Calculated properties

AlB4N5 (space group I-4m2) | HSE | calculated direct gap E$_{g}$,dir: 5.093 eV
Zr$_{2}$HfN (space group Cmc2$_{1}$, no. 36), under biaxial strain of -1.5% in the (010) plane | r²SCAN | maximum first-shell bond length around nitrogen: 2.328 angstrom | out-of-plane strain normal to (010): 1.123 %
CuNaSe (space group Cmme, no. 67) | AM05 | volume: 25.0 Å³ per atom [lab value: CuNaSe (P4/nmm): volume 19.11 Å³/atom (diffraction)]
CuGaSeTe (space group R3m) | PET-OMat-S (machine-learned potential) | ΔE$_{f}$: -0.29 eV per atom
MoHfSi$_{2}$C$_{4}$ (space group P3m1, no. 156), cell parameters taken from TiMoSi$_{2}$C$_{4}$ | HISS | calculated E$_{gap}$: 0.00 eV
4H-stannic sulfide, ε_[11-20] = +1%, uniaxial | DD-r²SCANH | strong-absorption onset (α = 10 μm⁻¹): 3.437 eV | optical reflectivity at a wavelength of 589 nm: 21.04 % | optical constant n at 589 nm: 2.695 | imaginary refractive index (589 nm): 0.000 | optical constant n at 193 nm: 3.246 | imaginary refractive index (193 nm): 1.673 [lab value: unstrained SnS2 (P-3m1): refractive index 2.16 (at 589 nm, least principal value)]
ordered Hf$_{0.5}$Ti$_{1.5}$CN (space group Pmmm, no. 47), under biaxial strain of -0.5% in the (001) plane | MS2 | mean density of states in a window of roughly ±0.2 eV centred on E$_{F}$: 0.265 states/eV per atom
Ti$_{2}$V$_{3}$Se$_{7}$Te$_{3}$ (space group P3m1, no. 156) | r²SCAN+rVV10 | mean density of states in a window of roughly ±0.4 eV centred on E$_{F}$: 0.543 states/eV per atom | spin polarisation in the vicinity of the Fermi level: 57.36 % | largest atomic spin magnetic moment: 1.472 μB
Ni$_{2}$Co$_{3}$Rh (space group Amm2, no. 38) | r²SCAN | incompressibility: 227 GPa
Hg$_{5}$Ta (space group P4/mmm, no. 123) | r²SCAN (remark: doubtful: it relaxed to a cell whose proportions differ from the given one's by over 8%) | ΔE$_{f}$: 0.27 eV per atom
In2GaAlN4 (space group Imm2) | r²SCAN | directionally averaged hole effective mass (harmonic mean): 0.727 m_e
WV$_{2}$HfO$_{10}$ (space group P4, no. 75), under 10 GPa pressure | HSE | calculated direct gap E$_{g}$,dir: 2.533 eV | median optical transition energy: 7.812 eV
Ni$_{2}$Co$_{2}$Ru (space group C2/m, no. 12) | vdW-DF2 | ΔE$_{f}$: 0.09 eV per atom
SrNiPb2 (space group Cmcm) | SevenNet-l3i5 (machine-learned potential) | ΔE$_{f}$: -0.26 eV per atom
Cu$_{2}$Rh$_{3}$ (space group R-3m, no. 166) | TM | volume: 12.9 Å³ per atom
CoAl2 (space group Fm-3m) | LDA | volume: 14.3 Å³ per atom
MgZr2Pt9 (space group P4/mmm) | EAM (force field) | lowest q = 0 optical phonon frequency ν$_{opt}$ (minus sign if imaginary): 40.53 cm^-1
ReMoS$_{4}$ (space group P-6m2, no. 187), cell parameters taken from MoReSe$_{4}$ | LAK | mean density of states in a window of roughly ±0.2 eV centred on E$_{F}$: 0.402 states/eV per atom
AuCuCs$_{2}$Cl$_{2}$Br$_{4}$ (space group I4/mmm, no. 139), ε_[100] = -3%, uniaxial | HSE | calculated direct gap E$_{g}$,dir: 1.284 eV | strain energy: 1.109 meV/atom | uniaxial tensile stress (negative in compression): -0.369 GPa
Pb6SSeTe4 (space group No. 8), under biaxial strain of -1% in the (100) plane | GFN1-xTB (tight binding) | strain energy: 3.819 meV/atom | half-trace of the in-plane stress tensor (compression negative): -2.268 GPa
In$_{4}$Ag$_{3}$ (space group R-3m, no. 166) | PET-OMAD-S (machine-learned potential) | G$_{VRH}$: 9.10 GPa | Young's modulus E in the Hill approximation: 26.00 GPa | elastic constant C$_{11}$: 68.43 GPa | elastic constant C$_{12}$: 51.96 GPa | elastic constant C$_{13}$: 57.48 GPa | elastic constant C$_{33}$: 91.02 GPa
Ga$_{2}$NbZr$_{3}$C$_{2}$ (space group P3m1, no. 156) | OFR2 | mean density of states in a window of roughly ±0.4 eV centred on E$_{F}$: 0.367 states/eV per atom
AlMo$_{3}$C$_{2}$ MAX phase | HSE | mean density of states in a window of roughly ±0.4 eV centred on E$_{F}$: 0.584 states/eV per atom | G$_{VRH}$: 112.3 GPa | Young's modulus E in the Hill approximation: 291.7 GPa | elastic constant C$_{11}$: 398.4 GPa | elastic constant C$_{12}$: 175.6 GPa | elastic constant C$_{13}$: 159.6 GPa
C$_{4}$H$_{9}$NO$_{4}$Se (space group Pc, no. 7) | DD-r²SCANH | calculated E$_{gap}$: 7.28 eV
C$_{4}$H$_{5}$NO$_{4}$S (space group P-1, no. 2), under biaxial strain of +4.5% in the (001) plane | B3LYP | calculated direct gap E$_{g}$,dir: 5.392 eV
Co$_{5}$Zr (space group F-43m, no. 216) | PET-OMat-S (machine-learned potential) | lowest q = 0 optical phonon frequency ν$_{opt}$ (minus sign if imaginary): 101.6 cm^-1
lithium rubidium molybdate (RbLiMoO$_{4}$) (space group P6$_{3}$, no. 173) | PET-OMat-S (machine-learned potential) (remark: doubtful: the cell is unstable against strain in DFT) | G$_{VRH}$: 7.88 GPa | Young's modulus E in the Hill approximation: 21.13 GPa | elastic constant C$_{11}$: 35.74 GPa | elastic constant C$_{12}$: 13.89 GPa | elastic constant C$_{13}$: 13.05 GPa | elastic constant C$_{33}$: 49.92 GPa
Mn2Rh3Sb (space group P-3m1), -3% biaxial strain in the (0001) plane | r²SCAN | calculated E$_{gap}$: 0.00 eV
Ni$_{4}$TiHf$_{2}$Ge$_{4}$ (space group Immm, no. 71), ε_[010] = +0.8%, uniaxial | MACE-MPA-0 (machine-learned potential) | strain energy: 0.438 meV/atom | uniaxial tensile stress (negative in compression): 1.197 GPa
Pb5MgSe3Te3 (space group P3m1) | HSE | density: 7.673 g/cm^3 | average distance from each atom to its closest neighbor: 3.083 angstrom | lattice parameter a: 4.395 angstrom | length of lattice vector c: 21.73 angstrom | avg. NN distance at the Mg site (6 neighbors): 2.892 angstrom
C$_{56}$H$_{62}$Sn$_{2}$ (space group P-1, no. 2) | r²SCAN+D3(BJ) | directionally averaged hole effective mass (harmonic mean): 0.844 m_e
CoFeF$_{6}$ (space group R-3, no. 148) | r²SCAN+rVV10 | ΔE$_{f}$: -2.41 eV per atom